Simulation summary

At the MACE-MPA-0+D3(BJ) (machine-learned potential) level, the hafnium platinum sulfide HfPtS4 (space group #10) shows a G_VRH of 23.06 GPa, a Young's modulus E in the Hill approximation of 59.91 GPa and a Poisson's ratio (Hill) of 0.299.

At the AM05 level, LaY3O6 (space group P3m1) shows an effective mass of electrons of 0.94 m₀.

According to mBJ, Na3SbSeS3 (space group #160) ((0001) biaxial strain, ε = -1.5%) has a hole effective mass (harmonic mean over directions) of 1.154 m₀.

According to GW (G0W0 from PBE), ordered GaP0.5As0.5 (space group #156) (at the lattice parameters of Al2PAs) has a calculated band gap of 1.49 eV. Experimentally, unstrained GaP0.5As0.5 (alloy, F-43m) has a band gap of 2.0 eV (300 K).